Computed values

When Mn2Se3 (space group No. 167) is calculated with HSE, the maximum local spin moment is 3.813 μB. We ran HSE on TaFe2MgO6 (space group No. 146) (remark: not the ground state) and found that its maximum local spin moment is 4.178 μB. We ran GGA-PBEsol on PtU (space group No. 63) (+2.4% (001) biaxial strain) (remark: doubtful: a label or description may not fit the structure that was computed) and found that its maximum local spin moment is 0.889 μB. We ran HSE on RuLu2LiO6 (space group No. 12) (using the LiLa2RuO6 cell parameters) and found that its maximum local spin moment is 2.176 μB. When CoC4N2H4Cl2 (space group No. 65) is calculated with rev-vdW-DF2, the maximum local spin moment is 0.898 μB. We ran DFT-LDA on VBr3 (space group C2/m) (spins alternating (001) planes) and found that its maximum local spin moment is 1.839 μB. When BiOsSr2O6 (space group No. 148) is calculated with TASK, the maximum local spin moment is 2.328 μB. We ran r²SCAN on Ag2NiPd9 (space group No. 123) (-1% (001) biaxial strain) (remark: doubtful: the k-mesh, or the interpolation on it, may be too coarse) and found that its maximum local spin moment is 1.063 μB. When Cu2CrGaO4 (space group P-3m1) (spins parallel) is calculated with N12 (remark: doubtful: the cell isn't fully relaxed), the maximum local spin moment is 2.767 μB. When Cr3Te2Se2 (space group No. 12) (magnetic moments reversed on every other (010) plane) is calculated with HSEsol, the maximum local spin moment is 3.561 μB. We ran HISS on KHoSe2 (space group No. 166) and found that its maximum local spin moment is 4.005 μB. We ran rMGGAC on MnNaKH6 (space group No. 129) and found that its maximum local spin moment is 3.106 μB. We ran r²SCAN on NiLaRbO3 (space group No. 12) and found that its maximum local spin moment is 0.020 μB. We ran GGA-PBEsol on Ce4Ba3O9 (space group No. 146) and found that its maximum local spin moment is 0.907 μB. When NdKO2 (space group No. 166) (biaxially strained by +1.5% in the (10-10) plane, cell otherwise fixed) is calculated with MS-PBEl, the maximum local spin moment is 2.657 μB. When TiMnAgSe4 (space group No. 12) (using the AgMnTiS4 cell parameters) is calculated with HISS, the maximum local spin moment is 3.801 μB. We ran PBE+U on In3Pd3Eu (space group No. 59) and found that its maximum local spin moment is 6.740 μB. When La2ErO4Cl (space group No. 123) is calculated with HSE12s (remark: not the ground state), the maximum local spin moment is 2.989 μB. When IrMoNb2O8 (space group No. 44) is calculated with LAK, the maximum local spin moment is 0.909 μB. When FePdSb (space group P4/nmm) (spins 90° spiral) is calculated with DFT-LDA, the maximum local spin moment is 1.929 μB and the ΔE vs. the FM-start solution is 20.05 meV per Fe atom. When NiLi2O2 (space group No. 164) (parallel spins) is calculated with GGA-PBEsol, the maximum local spin moment is 1.499 μB. When cubic perovskite VSrO3 (+1.5% [110] uniaxial strain, lateral dimensions fixed) is calculated with GGA-PBEsol (remark: doubtful), the maximum local spin moment is 0.262 μB. We ran HSE06+D3(BJ) on Nb2V2S5Se3 (space group No. 6) and found that its maximum local spin moment is 1.678 μB. When Al4Ir3Co2 (space group No. 47) (120° spin-spiral state) is calculated with DFT-LDA, the maximum local spin moment is 1.582 μB. We ran DFT-LDA on RhK2CsO2 (space group No. 139) (+3% (001) biaxial strain) and found that its maximum local spin moment is 1.279 μB. When double perovskite RuLuBa2O6 (initial symmetry R-3) is calculated with GGA-PBEsol (remark: not the ground state), the maximum local spin moment is 1.838 μB and the energy difference ΔE with respect to the Fm-3m phase is -0.01 meV/atom. In the lab, it shows an ordered moment of 2.06 μB (powder, for Ru, neutron diffraction). When FeV2InN (space group P4/mmm) (spins parallel) is calculated with PBEsol+SOC, the maximum local spin moment is 1.751 μB and the largest single-atom μ_orb (magnitude) is 0.081 μB. When TiNi (space group No. 157) (+2% [0001] uniaxial strain, lateral dimensions fixed) is calculated with GGA-PBEsol, the maximum local spin moment is 0.000 μB, the E_strain is 2.407 meV/atom and the uniaxial stress (tension positive) is 3.686 GPa. We ran HSEsol on MnLiCs2I6 (space group No. 164) and found that its maximum local spin moment is 4.317 μB. We ran HSEsol on MnGeF6 (space group No. 2) and found that its maximum local spin moment is 4.461 μB. When NiO (space group No. 166) is calculated with r²SCAN, the maximum local spin moment is 1.556 μB. As measured, it has an ordered moment of 1.8 μB (NaCl type, rhombohedrally distorted, for Ni). When V3Se2Te4 (space group No. 187) is calculated with r2SCAN+rVV10, the maximum local spin moment is 1.332 μB.